DFT results

Ga3O6Sc (R3) | GFN1-xTB (tight binding) | mean atomic volume 10.1 Å³ per atom
Co3NiSi8 (R-3m), (0001)-plane biaxial strain: -1% | r2SCAN | near-Fermi-level density of states (DOS, window half-width ≈ 0.4 eV) 0.243 states/eV per atom
CuAu-type BiNa | PBEsol+SOC | near-Fermi-level density of states (DOS, window half-width ≈ 0.2 eV) 0.321 states/eV per atom | average Fermi velocity 9.376 10⁵ m/s
ordered W0.375Mo0.625 (Cmm2) | PET-OMat-S (machine-learned potential) | incompressibility 264 GPa
ordered BaZr0.5Ti0.5O3 (Fm-3m) | vdW-DF | mean atomic volume 14.5 Å³ per atom
CoGePdSi (Pmn21), at the lattice parameters of CoNiGeSi | PBE | near-Fermi-level density of states (DOS, window half-width ≈ 0.2 eV) 0.268 states/eV per atom
bcc chromium metal | PBEsol | elastic constant C44 107.0 GPa | polycrystalline Poisson's ratio ν (Hill average) 0.295 | v_L (polycrystal) 7.738 km s⁻¹ | isotropic aggregate V_S 4.175 km s⁻¹ | Debye temperature Θ_D from the average sound velocity 620.6 K; vs experiment: C44 = 100.8 GPa (bcc, single crystal, 298 K, adiabatic), Poisson's ratio = 0.21 (polycrystal, 295 K), longitudinal speed of sound = 6622 m/s, or 6.622 km/s (bcc, polycrystal), transverse speed of sound = 4.03 km/s (polycrystal, 293 K), Debye temperature = 630 K (compiled low-temperature limit)
ordered Hg0.2Zn0.8S0.6Se0.4 (R3m) | r2SCAN | calculated smallest direct gap 0.707 eV
Al2IrNb (I-4m2) | PET-OMat-S (machine-learned potential) | isotropic shear modulus μ (Hill approximation) 53.44 GPa | isotropic Young's modulus in the Voigt–Reuss–Hill (VRH) scheme 145.2 GPa | elastic constant C11 213.7 GPa | elastic constant C12 180.5 GPa | elastic constant C13 125.5 GPa | elastic constant C33 248.8 GPa
AuCr2RuO4 (C2/m) | PBE (remark: not the ground state) | average nearest-neighbor distance at the 2-coordinate Ru site 2.036 Å
ordered Mg0.375Zn0.625O (P3m1), +1.5% shear deformation between [11-20] and [0001] | PW91 | directionally averaged hole effective mass (harmonic mean) 0.956 mₑ
Ag3In4 (I4/mmm) | PBEsol | near-Fermi-level density of states (DOS, window half-width ≈ 0.2 eV) 0.332 states/eV per atom